Simulation summary

Br6CdCrK (space group No. 149) by PBEsol (remark: doubtful) -> harmonic mean of the directional hole effective masses 3.649 mₑ
C2H6O6 (space group P21/c) by rVV10 (remark: doubtful) -> harmonic mean of the directional hole effective masses 1.778 mₑ
HgLiPtV (space group No. 216) by r2SCAN+rVV10 -> harmonic mean of the directional hole effective masses 0.303 mₑ
Ag6BiPS6 (space group No. 146) by PBEsol -> harmonic mean of the directional hole effective masses 0.712 mₑ
O6ThTiZr (space group No. 8), -1.6% axial strain in the [100] direction by HSE06 (remark: doubtful) -> harmonic mean of the directional hole effective masses 1.578 mₑ
C4H15B11Br6Pb (space group No. 2) by PBEsol+D3 (remark: doubtful) -> harmonic mean of the directional hole effective masses 3.089 mₑ
2H-cuprous aluminate (space group No. 194) by r²SCAN (remark: doubtful) -> harmonic mean of the directional hole effective masses 5.005 mₑ [expt.: CuAlO2 (delafossite 3R, R-3m): hole mass 0.9 m_e (single crystal, in the basal plane, 300 K, ARPES)]
lithium persulfide (space group No. 194), biaxially strained by +3% in the (0001) plane by vdW-DF3-opt1 -> harmonic mean of the directional hole effective masses 0.878 mₑ